{"compound": "MgSn2HgTe4", "space_group": "P2/m", "method": "PET-OMAD-S (machine-learned potential)", "remark": "without LO-TO splitting", "ω_max(Γ) [cm^-1]": 191}
{"compound": "scheelite-type BaWO4", "space_group": "I41/a", "method": "DFT (r2SCAN)", "remark": "without LO-TO splitting", "ω_max(Γ) [cm^-1]": 938, "experiment": "highest zone-centre phonon 926 cm⁻¹ (scheelite, single crystal, 300 K, Raman scattering)"}